Simulation summary

When Co2 Fe3 Ni1 (Cmmm) (uniaxial [100] strain of +3%) is calculated with DFT (PBEsol), the lattice parameter a is 3.909 Å, the unit-cell parameter b is 11.64 Å, the unit-cell parameter c is 2.899 Å, the mass density is 8.661 g/cm3, the average nearest-neighbor distance is 2.417 Å and the shortest Fe nearest-neighbour distance is 2.405 Å.
We ran DFT (PBEsol) on CoPd (Cmmm) (-1% uniaxial strain along [001]) and found that its lattice parameter a is 5.264 Å, its unit-cell parameter b is 10.56 Å, its unit-cell parameter c is 3.636 Å, its mass density is 10.87 g/cm3, its average nearest-neighbor distance is 2.520 Å and its shortest Co nearest-neighbour distance is 2.494 Å.
We ran DFT (PBEsol) on NbW6 (Fmmm) (-1% uniaxial strain along [100]) and found that its lattice parameter a is 3.133 Å, its unit-cell parameter b is 4.490 Å, its unit-cell parameter c is 31.54 Å, its mass density is 17.90 g/cm3, its average nearest-neighbor distance is 2.723 Å and its shortest W nearest-neighbour distance is 2.717 Å.
When Cs3CuO (P63/mmc) is calculated with DFT (PBEsol), the lattice parameter a is 7.766 Å, the unit-cell parameter c is 6.979 Å, the mass density is 4.357 g/cm3, the average nearest-neighbor distance is 2.986 Å, the shortest Cu nearest-neighbour distance is 3.884 Å and the longest center-to-vertex distance in the Cu coordination polyhedron is 4.203 Å.
We ran DFT (PBE) on Nb1 O8 Ru2 W1 (P2/m) and found that its lattice parameter a is 4.827 Å, its unit-cell parameter b is 2.913 Å, its unit-cell parameter c is 9.639 Å, its mass density is 7.435 g/cm3, its average nearest-neighbor distance is 1.991 Å and its angle β between the conventional lattice vectors a and c is 90.28 degrees.
When Cd1 Cu3 Mg2 P4 (P4̄2m) is calculated with DFT (PBEsol), the lattice parameter a is 5.573 Å, the unit-cell parameter c is 5.732 Å, the mass density is 4.435 g/cm3 and the average nearest-neighbor distance is 2.405 Å.
When CrO3 (Ama2) is calculated with PBE+D3(BJ), the lattice parameter a is 5.747 Å, the unit-cell parameter b is 8.486 Å, the unit-cell parameter c is 4.785 Å, the mass density is 2.846 g/cm3 and the average nearest-neighbor distance is 1.624 Å. Experimentally, CrO3 (Ama2) has a = 5.743, b = 8.557, c = 4.789 Å (diffraction, on the paper's own axes) and a density of 2.81 g/cm³ (orthorhombic).
We ran DFT (PBE) on Fe4 O3 S3 (R32) (pressure: 5 GPa) (remark: not the ground state) and found that its lattice parameter a is 5.142 Å, its unit-cell parameter c is 14.58 Å, its mass density is 5.486 g/cm3, its average nearest-neighbor distance is 2.028 Å, its shortest O nearest-neighbour distance is 1.964 Å and its longest center-to-vertex distance in the O coordination polyhedron is 2.052 Å.
When galena (lead monosulfide) (Fm3̄m) is calculated with DFT (PBE), the lattice parameter a is 6.003 Å, the mass density is 7.346 g/cm3, the average nearest-neighbor distance is 3.002 Å, the shortest Pb nearest-neighbour distance is 3.002 Å and the longest center-to-vertex distance in the Pb coordination polyhedron is 3.002 Å. Measurements on it find a = 5.94 Å (300 K) and a density of 7.61 g/cm³ (298 K).
We ran rev-vdW-DF2 on Mo1 Se4 Sn1 Te4 W2 (Cm) and found that its lattice parameter a is 28.35 Å, its unit-cell parameter b is 3.480 Å, its unit-cell parameter c is 6.080 Å, its mass density is 7.890 g/cm3, its average nearest-neighbor distance is 2.654 Å and its angle β between the conventional lattice vectors a and c is 98.72 degrees.
We ran PBE+D3(BJ) on antimony(III) bromide (C2/m) and found that its lattice parameter a is 6.979 Å, its unit-cell parameter b is 12.10 Å, its unit-cell parameter c is 6.809 Å, its mass density is 4.436 g/cm3, its average nearest-neighbor distance is 2.823 Å and its angle β between the conventional lattice vectors a and c is 109.7 degrees. Experiment gives SbBr3 (phase not stated) a density of 4.35 g/cm³ (298 K).
When Re1 S4 W1 (P3̄m1) is calculated with PBE+D3(BJ), the lattice parameter a is 3.148 Å, the unit-cell parameter c is 23.96 Å, the mass density is 8.048 g/cm3 and the average nearest-neighbor distance is 2.400 Å.